First-principles data

PBEsol predicts that LaNi₃Zn₂ in P6/mmm has a density of states within about 0.2 eV of the Fermi energy of 0.489 states/eV per atom, an orientationally averaged unscreened plasma frequency of 4.383 eV, an ωp (basal plane) of 3.391 eV, an ωp ∥ c of 5.884 eV, an orientation-averaged ρλ product of 13.23 10⁻¹⁶ Ω m² and an in-plane ρλ product of 18.55 10⁻¹⁶ Ω m².
PBEsol predicts that Al₄SnSb in P4/mmm has a volumetric mass density of 4.248 g/cm^3, an avg. NN distance rNN of 2.845 angstrom, a unit-cell parameter a of 3.955 angstrom, a c of 8.710 angstrom and a ⟨d⟩ from the Al site to its 10 NNs of 3.086 angstrom.
HSE06 predicts that ilmenite-type calcium tin oxide (uniaxial [112̄0] strain of -3%) has a calculated electronic band gap of 4.89 eV. Measurements on unstrained CaSnO3 (R-3) find a band gap of 4.4 eV (powder, optical absorption).
vdW-DF2 predicts that TiS in P63/mmc has a density of states within about 0.2 eV of the Fermi energy of 0.869 states/eV per atom and an avg. Fermi velocity vF of 2.384 10⁵ m/s.
HSE12s predicts that ScAlRu₂ in Fm3̄m (remark: doubtful: it includes the strain energy of another functional's geometry) has an alloy formation enthalpy from the Pm3̄m parent compounds ScRu and AlRu of 64.22 meV/atom.
HSE06 predicts that CdHg₄Se₅ in I4̄ has a ΔEf of -0.40 eV per atom.
r2SCAN predicts that Nb2CSb MAX phase in P63/mmc has a volumetric mass density of 8.311 g/cm^3, an avg. NN distance rNN of 2.400 angstrom, a unit-cell parameter a of 3.383 angstrom, a c of 12.88 angstrom and a ⟨d⟩ from the Nb site to its 3 NNs of 2.236 angstrom. Experiment gives it a = 3.329, c = 13.21 Å (powder, X-ray diffraction).
HSE06 gives MgHgF₄ in P4/mmm a ΔEf of -2.46 eV per atom.
r2SCAN gives RbNbS₃ in Cmc2₁ a volume of 26.8 Å3/atom.
r2SCAN gives zinc-blende aluminum nitride (uniaxial [001] strain of +1.5%) a volumetric mass density of 3.253 g/cm^3, an avg. NN distance rNN of 1.894 angstrom, a minimum first-shell distance around Al of 1.894 angstrom, a longest Al bond length in the first coordination shell of 1.894 angstrom and a mean transverse normal strain of -0.503 %. In the lab, unstrained AlN (point group 6mm, P63mc) shows a density of 3.26 g/cm³.
PET-MAD-S 1.6 (machine-learned potential) predicts that NbSiBi in P4/nmm has a ΔEf of -0.20 eV per atom.
LAK predicts that Pd3Ag in Pm-3m (-2.25% biaxial strain in the (001) plane, other dimensions held) has a density of states within about 0.2 eV of the Fermi energy of 0.916 states/eV per atom.
BLYP predicts that LuCr₂Si₂ in I4/mmm (remark: doubtful: it includes the strain energy of another functional's geometry) has a ΔEf of -0.29 eV per atom.
PBEsol predicts that Ag2CdI4 in P-42m (remark: without LO-TO splitting) has a highest optical phonon frequency at Γ of 146 cm^-1.
PBEsol predicts that palladium selenate in C2/c (uniaxial [100] strain of +1.2%) has a unit-cell parameter a of 7.863 angstrom, a b lattice parameter of 6.330 angstrom, a c of 7.701 angstrom, a volumetric mass density of 4.367 g/cm^3, an avg. NN distance rNN of 1.733 angstrom and a minimum first-shell distance around O of 1.680 angstrom. In the lab, PdSeO4 (C2/c) shows a = 8.171, b = 5.286, c = 8.115 Å (single crystal, single-crystal X-ray diffraction, on the paper's own axes).
PET-OMat-S (machine-learned potential) predicts that HfTi₂Cu₃ in P3̄m1 has a volume of 15.4 Å3/atom.
MS-B86bl gives ScPtPd₂ in P4/mmm (at a pressure of 10 GPa) a volume of 14.9 Å3/atom.
PBEsol gives Ta6ZnGa2Al3 in C2 a ΔEf of -0.18 eV per atom.
PBEsol gives MgFeO2 in I41/amd a magnetic moment of 0.99 μB/atom.
PBEsol predicts that Cs₂Na₂SIBr in I4mm has a G_VRH of 6.34 GPa, a Hill-averaged Young's modulus of 16.04 GPa, a stiffness matrix element C11 of 33.13 GPa, a stiffness matrix element C12 of 10.25 GPa and a stiffness matrix element C13 of 2.35 GPa.
r2SCAN gives aluminum orthovanadate in C2/m (remark: doubtful) a directional harmonic mean hole mass ⟨1/mh*⟩⁻¹ of 3.290 m₀.
optPBE-vdW gives Ru₂Al₃ in P3̄m1 a lowest optical phonon frequency at Γ (imaginary shown as negative) of 146.3 cm^-1.
PBEsol predicts that Sc₂HfCu₂ in P3̄m1 has a lowest optical phonon frequency at Γ (imaginary shown as negative) of 109.3 cm^-1.
optB88-vdW gives BaAg₂Sn₃ in P6/mmm a volume of 27.6 Å3/atom.